When antifluorite Mg2Si is calculated with LDA, the volume is 20.8 Å³/atom. Measurements on it find a volume of 21.34 Å³/atom (diffraction).
We ran PET-OMAD-S (machine-learned potential) on Ta5WN3 (#8) (under biaxial strain of -3% in the (100) plane) and found that its energy relative to the unstrained cell is 35.66 meV/atom and its mean in-plane stress, positive in tension is -16.00 GPa.
We ran PBEsol on Hf3ZrSe8 (#115) and found that its volume is 23.1 Å³/atom.
When CsH2AsO4 (#11) is calculated with PBE, the mean electron mass is 0.56 m_e.